DFT results

- Ti3ZnN2 [P63/mmc]: HSE06 volume 11.8 Å^3/atom
- PdBaO₃ [P6₃mc], under uniaxial strain of -1.2% in the [11-20] direction: r2SCAN volume 15.0 Å^3/atom
- InGa3P2Sb2 [P3m1], +1.5% biaxial strain in the (0001) plane: HSE06 volume 26.5 Å^3/atom
- TiHf₂S₅Se [Cm], under uniaxial strain of +1.5% in the [100] direction: HSE06+D3(BJ) volume 20.8 Å^3/atom
- CuFr₅O₂Te [P4/mmm]: PET-MAD-S 1.6 (machine-learned potential) volume 38.9 Å^3/atom
- Rh₃FeMn₂Zr₆ [Cmmm]: AM05 volume 16.3 Å^3/atom
- GaB₂NAs₂ [P3m1]: HSE06 volume 13.0 Å^3/atom
- Au4Cu [I4/mmm]: EAM (force field) volume 16.0 Å^3/atom
- Cu3AgCl4 [I-42m], +0.8% biaxial strain in the (001) plane: MACE-MPA-0+D3(BJ) (machine-learned potential) volume 20.6 Å^3/atom
- Rb4HIBr2 [P2/m]: optB88-vdW volume 40.8 Å^3/atom
- Sr₂Ba₂O₃ [Cmm2]: vdW-DF-C09 volume 27.8 Å^3/atom
- GaAlN2 [P-4m2], -0.8% biaxial strain in the (001) plane: LDA volume 10.6 Å^3/atom
- ZrTi₂S₄Se₂ [P3m1], (0001) plane strained biaxially by +0.5%: rVV10 volume 21.9 Å^3/atom
- GaPt₂Zr₂Sb [I-42d]: PET-OMat-S (machine-learned potential) volume 21.0 Å^3/atom
- PbZnAg₂S₄ [I-4]: PBEsol volume 23.0 Å^3/atom
- CuAgPd [P3m1]: r2SCAN volume 14.6 Å^3/atom
- Au₃BaSi [I4mm]: PBEsol volume 21.8 Å^3/atom
- PtSr₂O₄ [Imma]: PET-MAD-S 1.6 (machine-learned potential) volume 16.0 Å^3/atom
- Mg₂Sr₂SiGe [P4mm], under uniaxial strain of -1.5% in the [110] direction: r2SCAN volume 25.8 Å^3/atom
- ordered YP₀.₇₅Sb₀.₂₅ [Cmmm]: HSE06 volume 24.4 Å^3/atom
- LiKO [P4/nmm]: HSE06 volume 13.2 Å^3/atom
- Ga₂FeMn [P4/mmm]: HISS (remark: doubtful: it relaxed to a cell whose proportions differ from the given one's by over 8%) volume 14.7 Å^3/atom
- ZnCu₂GeTe₃Se [P1]: r2SCAN volume 25.8 Å^3/atom
- SrSe [P6₃/mmc]: PBE0 volume 31.2 Å^3/atom; vs measured: SrSe (Fm-3m): volume = 30.23 Å³/atom (diffraction)
- CaBaH₂N₂ [I4₁md]: PBEsol volume 14.3 Å^3/atom
- CaCu₂GeS₂Te₂ [Fmm2]: HISS volume 24.4 Å^3/atom
- Zn₂Ge₂P₃As [C2]: PET-OMAD-S (machine-learned potential) volume 20.3 Å^3/atom
- MnBa₂TeO₆ [Fm-3m], (001) plane strained biaxially by -1.5%: PBEsol (remark: not the ground state) volume 13.4 Å^3/atom; vs measured: unstrained MnBa2TeO6 (Fm-3m): volume = 13.91 Å³/atom (diffraction)
- GaAlAg₂S₄ [I-4]: r2SCAN volume 21.4 Å^3/atom
- Cr2FeCoAl8 [I4/mmm]: HISS (remark: not the ground state; doubtful) volume 13.4 Å^3/atom
- BiSr₂Cl₂ [I4/mmm]: SevenNet-0 (machine-learned potential) volume 33.2 Å^3/atom
- Al₃Cu₂Co [C2/m]: r2SCAN volume 12.3 Å^3/atom